Computed values

We ran GGA-PBE on La2NP (R-3m) (ε_biax = -1% in the (0001) plane) (remark: doubtful) and found that its density of states within about 0.2 eV of the Fermi level is 0.126 states/eV per atom. When SrEu2C18 (P4/mmm) is calculated with PBE+U, the formation energy is 1.67 eV/atom. We ran PET-OMAD-S (machine-learned potential) on Hf2TiN3 (C2/m) (+3.6% uniaxial strain along [001]) and found that its volume is 10.9 Å³/atom. When Ti2HfCN2 (I4/mmm) is calculated with GGA-PBE, the lattice constant a is 3.135 Å, the lattice constant c is 13.03 Å, the density is 8.153 g/cm³ and the mean distance to the nearest neighbour is 2.126 Å. When TbFe10Si2 (Immm) is calculated with GGA-PBE, the lattice constant a is 4.730 Å, the lattice constant b is 8.305 Å and the lattice constant c is 8.355 Å. We ran PET-OMAD-S (machine-learned potential) on InGa3S4 (P3m1) (remark: doubtful: it includes the strain energy of another functional's geometry) and found that its formation energy is -0.61 eV/atom. When HfWTi2Si4 (Pm) (ε_biax = +3% in the (001) plane) is calculated with GGA-PBEsol, the lattice constant a is 5.143 Å, the lattice constant b is 3.794 Å, the lattice constant c is 6.283 Å, the density is 7.726 g/cm³, the mean distance to the nearest neighbour is 2.527 Å and the shortest distance from Hf to its first shell of neighbours is 2.662 Å. We ran r2SCAN+D3(BJ) on CuAlTi2O6 (R3) (+2.4% biaxial strain in the (0001) plane) and found that its volume is 10.0 Å³/atom. When Al2PAs (P3m1) is calculated with GGA-PBE (remark: doubtful), the mean electron effective mass is 0.33 m_e. Experimentally, CoSi2 (Fm-3m) has a volume of 12.87 Å³/atom (diffraction). When fluorite-type cobalt disilicide is calculated with PET-OMat-S (machine-learned potential), the volume is 12.8 Å³/atom. When Sr2ZrSnO6 (I4/m) is calculated with GGA-PBE (remark: doubtful: it includes the strain energy of another functional's geometry), the formation energy is -2.79 eV/atom. When NaS (F-43m) is calculated with revPBE (remark: doubtful: it includes the strain energy of another functional's geometry), the energy relative to the P-62m structure is 707.4 meV/atom. When NbS2Cl2 (C2/m) (uniaxial ε_[100] = -2.4%, ε_⊥ = 0) is calculated with HSE06@PBE, the calculated smallest direct gap is 2.341 eV. We ran GGA-PBEsol on ZrAgGe (I4/mmm) and found that its formation energy is -0.56 eV/atom. When LaFe3Sn2 (P6/mmm) is calculated with GGA-PBE, the formation energy is -0.02 eV/atom. We ran LDA (VWN) on YNbCoAu (Amm2) and found that its density of states within about 0.2 eV of the Fermi level is 0.538 states/eV per atom and its mean Fermi velocity is 3.407 10⁵ m/s. We ran GGA-PBEsol on a 2D sheet of tin selenide and found that its electron affinity is 3.49 eV. We ran r²SCAN on AgNiSn2 (P-3m1) and found that its calculated band gap is 0.00 eV. We ran r²SCAN on MgZnSn2O6 (R3) and found that its volume is 11.3 Å³/atom. When Ge3Si (R3m) (+2.4% shear strain between [0001] and [11-20]) is calculated with B3LYP, the calculated band gap is 1.26 eV. When ruthenium (biaxially strained by +1% in the (0001) plane, cell otherwise fixed) is calculated with GGA-PBEsol, the density of states within about 0.2 eV of the Fermi level is 0.787 states/eV per atom, the mean Fermi velocity is 6.824 10⁵ m/s, the energy relative to the unstrained cell is 5.704 meV/atom and the mean in-plane stress, positive in tension is 7.696 GPa. When HfTi3O8 (C222) ([100] axis strained uniaxially by +1.5%) is calculated with LDA (remark: doubtful), the hole mass (harmonic mean over directions) is 2.154 m_e. We ran LDA on Sc5PtSb3 (P63/mcm) (on the lattice of Sc5NiSb3) and found that its density of states within about 0.4 eV of the Fermi level is 0.927 states/eV per atom. When AlB7N8 (Fmm2) is calculated with PBE+D3(BJ), the formation energy is -1.07 eV/atom. We ran GGA-PBE on InGa4Sb5 (Imm2) and found that its density is 5.325 g/cm³, its mean distance to the nearest neighbour is 2.707 Å, its lattice constant a is 4.457 Å, its lattice constant b is 22.28 Å, its lattice constant c is 6.295 Å and its mean distance from the Sb site to its 4 nearest neighbours is 2.730 Å. When unstrained CsCl (Pm-3m) is measured, the band gap is 8.3 eV. We ran GGA-PBEsol on alpha-cesium chloride (Pm-3m) (biaxially strained by +1.5% in the (110) plane, cell otherwise fixed) and found that its calculated band gap is 4.69 eV. We ran r²SCAN on ScVCd (I4mm) and found that its density of states within about 0.2 eV of the Fermi level is 0.736 states/eV per atom and its mean Fermi velocity is 2.554 10⁵ m/s. We ran PET-OMat-S (machine-learned potential) on SnZnTe2 (R-3m) and found that its formation energy is -0.24 eV/atom. When ScTaB2 (Pmn2_1) ([010] axis strained uniaxially by +1.5%) is calculated with GGA-PBEsol, the density of states within about 0.2 eV of the Fermi level is 0.514 states/eV per atom, the energy relative to the unstrained cell is 2.757 meV/atom and the uniaxial stress, positive in tension is 5.028 GPa. When NaAg2PS4 (I-42m) is calculated with HSE06@PBE, the calculated band gap is 2.84 eV. When Si3P4 (P6_3/m) is calculated with GGA-PBE, the density is 2.255 g/cm³, the mean distance to the nearest neighbour is 2.259 Å, the lattice constant a is 9.799 Å, the lattice constant c is 3.686 Å and the mean distance from the P site to its 3 nearest neighbours is 2.264 Å. We ran PET-OMat-S (machine-learned potential) on LaLuH6 (R-3m) (remark: without LO-TO splitting) and found that its highest zone-center phonon frequency is 1152 cm-1.